Computed values

As measured, HgGa2S4 (I-4) has a volume of 22.21 Å³/atom (diffraction). At the PET-OMat-S (machine-learned potential) level, defect chalcopyrite HgGa2S4 shows a volume of 23.7 Å³ per atom.
At the PET-OMat-S (machine-learned potential) level, rutile VO2 (remark: doubtful: it relaxed to a cell whose proportions differ from the given one's by over 8%) shows a shear modulus (Hill average) of 111.5 GPa, a Young's modulus (Hill average) of 287.0 GPa, an elastic constant C11 of 313.1 GPa, an elastic constant C12 of 193.8 GPa, an elastic constant C13 of 161.9 GPa and an elastic constant C33 of 355.6 GPa.
According to PBEsol, InAlSb2 in Cm (-2% uniaxial strain along [001]) has a volume of 31.6 Å³ per atom.
At the MACE-MPA-0 (machine-learned potential) level, WGeSi in P4mm, #99 (remark: without LO-TO splitting) shows a top optical phonon of 395 cm⁻¹.